First-principles data

orthorhombic VAl (Cmmm) / PBEsol+DMFT / largest paramagnetic-state d-shell local moment at long times 0.278 μB / largest instantaneous d-shell magnetic moment 1.881 μB / quasiparticle mass renormalization 1.325
trigonal Ba$_3$OTe$_2$ (P-3m1) / PBEsol / volume 33.3 Å³/atom
monoclinic K$_2$CdThS$_4$ (P2/m) / EV93 / effective mass of electrons 1.04 m_0
rhombohedral In$_4$BP$_5$ (R3m) / rMS-RPBEl (remark: doubtful: so small a gap may close between the k-points) / calculated energy band gap 0.10 eV
triclinic Zn$_2$Hf$_2$SO$_5$ (P1) / PBEsol / transverse acoustic velocity v$_T$ in polycrystalline form 2.804 km/s / Θ$_D$ (elastic) 400.7 K
MgLiCuZn (F-43m) / HSE06 / ΔE$_f$ -0.07 eV/atom
tetragonal Mg$_2$ZrCu (P4/mmm) / PBEsol / min. optical phonon freq. at Γ (imag. as negative) 111.3 1/cm / phonon-induced electrical resistivity parallel to the basal plane at 300 K 19.77 μΩ-cm / ρ$_c$ (phonon-limited, 300 K) 42.21 μΩ-cm / electron-phonon coupling constant λ 0.670 / mean free path of electrons at 300 K 5.031 nm
orthorhombic Sc$_2$NiZn (Cmmm) / optB88-vdW / D(E) averaged from about 0.4 eV below to about 0.4 eV above E$_F$ 0.737 states/eV per atom
half-Heusler NbRhSn / r2SCAN / volume 19.5 Å³/atom [measured: volume 19.21 Å³/atom (diffraction)]
tetragonal RhPd$_2$Sn (P4/mmm), cell parameters taken from RhNi$_2$Sn / HSEsol / D(E) averaged from about 0.2 eV below to about 0.2 eV above E$_F$ 0.553 states/eV per atom / mean Fermi velocity ⟨v$_F$⟩ 4.431 10⁵ m/s
cubic SrF$_2$, initial structure: Pnma / PET-OMAD-S (machine-learned potential) / volume 15.9 Å³/atom [measured: volume 16.26 Å³/atom (diffraction)]
cubic MgYPdAu (F-43m) / r2SCAN / ΔE$_f$ -0.80 eV/atom
orthorhombic Ge$_3$TiO$_8$ (Pmmm) / PET-OMat-S (machine-learned potential) / average κ$_L$ at 300 K 17.21 W m-1 K-1 / directionally averaged lattice thermal conductivity at 300 K without isotope scattering 17.62 W m-1 K-1
tetragonal Sc$_2$IrAg (P4/mmm) / MACE-MPA-0 (machine-learned potential) (remark: without LO-TO splitting) / highest-frequency Γ mode without LO–TO splitting 232 1/cm
hexagonal NbCu$_2$Al (P6$_3$/mmc) / r2SCAN / calculated density 7.225 g/cm3 / mean nearest-neighbour distance 2.518 angstrom / unit cell dimension a 4.088 angstrom / length of lattice vector c 7.843 angstrom / average distance from the Nb site to its 8 nearest neighbors 2.670 angstrom
tetragonal TiNb$_2$Si$_2$ (P4/mbm) / HSE06 / bulk modulus K 200 GPa
tetragonal LaSeF (P4/nmm), cell parameters taken from LaSF / HSE06 / calculated E$_g$^dir 1.799 eV [measured: unstrained LaSeF (P4/nmm): band gap 2.2 eV]
trigonal YSc$_4$GaN$_6$ (P-3m1) / r2SCAN / Θ$_D$ (elastic) 728.7 K
RuRhPbO6 (P312), at 8 GPa / r2SCAN (remark: without LO-TO splitting) / highest-frequency Γ mode without LO–TO splitting 650 1/cm
tetragonal Cs$_2$MgCl$_4$ (I4/mmm) / r2SCAN / average electronic part of the relative permittivity 2.586 / polarization-averaged long-wavelength refractive index 1.608 / birefringence (n$_e$ − n$_o$) -0.017
monoclinic InHOSe (P2$_1$/m) / PBEsol / volume 16.8 Å³/atom
Ca2HfVSb4 (P2/m) / HSE06 / net magnetic moment μ 0.23 μB/atom
hexagonal TiAlC$_2$ (P-6m2) / r2SCAN / D(E) averaged from about 0.2 eV below to about 0.2 eV above E$_F$ 0.567 states/eV per atom / mean Fermi velocity ⟨v$_F$⟩ 3.639 10⁵ m/s / isotropically averaged Drude plasma energy 4.669 eV / basal-plane Drude plasma energy ħω_p 3.490 eV / intraband plasma frequency ω$_p$ (E ∥ c) 6.407 eV / direction-averaged ρλ 9.373 10⁻¹⁶ Ω m²
YMn2SiP (I4mm) / r²SCAN+rVV10 / net magnetic moment μ 0.84 μB/atom
rhombohedral CdHfO$_3$ (R-3) / PBEsol / min. optical phonon freq. at Γ (imag. as negative) 102.4 1/cm
cubic MgNbCu$_4$ (F-43m) / SevenNet-l3i5 (machine-learned potential) / Hill shear modulus 49.36 GPa / modulus of elasticity (Hill average) 131.1 GPa / elastic constant C$_{11}$ 176.4 GPa / elastic constant C$_{12}$ 102.8 GPa / elastic constant C$_{44}$ 60.13 GPa / ν (Hill average) 0.328
orthorhombic ZrGe (Cmcm), ε$_{biax}$ = +3% in the (001) plane / PBEsol / min. optical phonon freq. at Γ (imag. as negative) 88.46 1/cm
monoclinic CsKScBiTe$_4$ (P2/m) / mBEEF / volume 37.6 Å³/atom
trigonal RbCaSbCl$_6$ (P312) / PBEsol / ε$_s$ 8.2
rhombohedral LiCaRuGa$_3$ (R3m) / HSE06 / bulk modulus K 84 GPa
hcp Co (P6$_3$/mmc), uniaxial strain ∥ [1-100]: +2% / PBEsol / min. optical phonon freq. at Γ (imag. as negative) 160.7 1/cm
trigonal Ti$_3$WC$_2$As$_2$ (P3m1) / TM (remark: doubtful: it includes the strain energy of another functional's geometry) / ΔE$_f$ -0.82 eV/atom